Calculated properties

Co₃Pb₂S₂ [R3̄m] by AM05 → formation energy per atom -0.17 eV atom⁻¹
KLaO₆Ti₂ [Amm2] by PBEsol → cell parameter a 7.805 Å, cell parameter along the b axis 5.496 Å, lattice parameter c 5.497 Å, theoretical density 5.208 g/cm3, mean nearest-neighbour distance 2.086 Å, shortest Ti–neighbor distance in the first coordination shell 1.903 Å
BiSb3Pb4O14 [R-3m], on the lattice of BiSb3Sn4O14 by PW91 → computed energy gap 1.23 eV
CoF₆Hf₃O₄ [Fm3̄m] by PBE+U → net magnetic moment μ 0.00 Bohr magnetons per atom
Cd₂MgSe₃ [P2₁] by PBEsol (remark: doubtful: it relaxed to a cell whose proportions differ from the given one's by over 8%) → computed minimum direct energy gap 1.153 eV
LiPS₄Zn [I4̄], 2 GPa by PBE (remark: without LO-TO splitting) → top zone-centre optical mode 541 cm^-1
CN₂Nb₄ [I4/mmm], ε_biax = +1.5% in the (001) plane, all other strains zero by r2SCAN → DOS near E_F (about ±0.2 eV) 0.446 states/eV per atom, E_strained − E_unstrained 11.21 meV/atom, mean in-plane stress (negative in compression) 9.628 GPa
ZrSiC2 [P63mc] by PBEsol (remark: doubtful) → low-frequency dielectric constant 20.1
BaCaS₂ [R3̄m] by PBE → volume per atom 28.2 Å3/atom
GeTi [Fm3̄m] by LDA → second-order elastic constant C44 9.12 GPa, Hill-averaged Poisson ratio 0.374
Si₅Sn [Imm2], 0.5 GPa by PBEsol (remark: doubtful: the gap is so narrow that the bands may be inverted) → effective mass of electrons 0.26 m_e
L12 Fe3Ni [Pm-3m], +1% uniaxial strain along [001] by PBE → net magnetic moment μ 1.80 Bohr magnetons per atom
InSbTe₃ [Cm] by vdW-DF-cx → volume per atom 31.4 Å3/atom
C₅Nb₃W₃ [Cm], under biaxial strain of +0.8% in the (001) plane by SevenNet-l3i5 (machine-learned potential) → volume per atom 11.8 Å3/atom
cubic BaO₃Ti by PET-MAD-S 1.6+D3(BJ) (machine-learned potential) → volume per atom 12.6 Å3/atom; vs expt.: volume 12.87 Å³/atom (diffraction)
AgOSeY [R3m], 16 GPa by PBE → volume per atom 16.3 Å3/atom
CoCuO₄Ti [Imma], ε_biax = -1.5% in the (001) plane, all other strains zero by PET-OMAD-S (machine-learned potential) → E_strained − E_unstrained 6.311 meV/atom, mean in-plane stress (negative in compression) -7.158 GPa
Sr2SnRuO6 [P4/mmm] by PBE → theoretical density 6.197 g/cm3, mean nearest-neighbour distance 2.172 Å, cell parameter a 5.731 Å, lattice parameter c 4.006 Å
Ge₃N₈Si₃ [Imm2], [001]–[010] shear strain: +2.25% by PBE → mean nearest-neighbour distance 1.870 Å, shortest N–neighbor distance in the first coordination shell 1.804 Å, longest N–X distance (X = first-shell neighbor) 2.020 Å
alpha-SnO [P4/nmm], +2.4% biaxial strain in the (001) plane by PBE+D3(BJ) → E_strained − E_unstrained 9.311 meV/atom, mean in-plane stress (negative in compression) 3.644 GPa
BiAsO4 [Cmmm] by PBEsol → formation energy per atom -1.12 eV atom⁻¹; vs expt.: BiAsO4 (phase not stated): formation enthalpy -795.21 kJ/mol (298.15 K)
AlLuO₆Sc₂ [R3] by r2SCAN (remark: doubtful) → hole conductivity effective mass (directional harmonic mean) 2.972 m_e
pyrochlore Mn₂O₇Y₂, alternating spin-up and spin-down (001) planes by LDA+U → net magnetic moment μ 0.00 Bohr magnetons per atom; vs expt.: Mn2O7Y2 (Fd-3m): saturation moment per atom 0.4818 μB (powder, 5 K, magnetization versus field)
PbSi₅ [C2/m], under biaxial strain of +1% in the (010) plane by PBEsol → longest Pb–X distance (X = first-shell neighbor) 2.664 Å, out-of-plane strain normal to (010) -0.605 %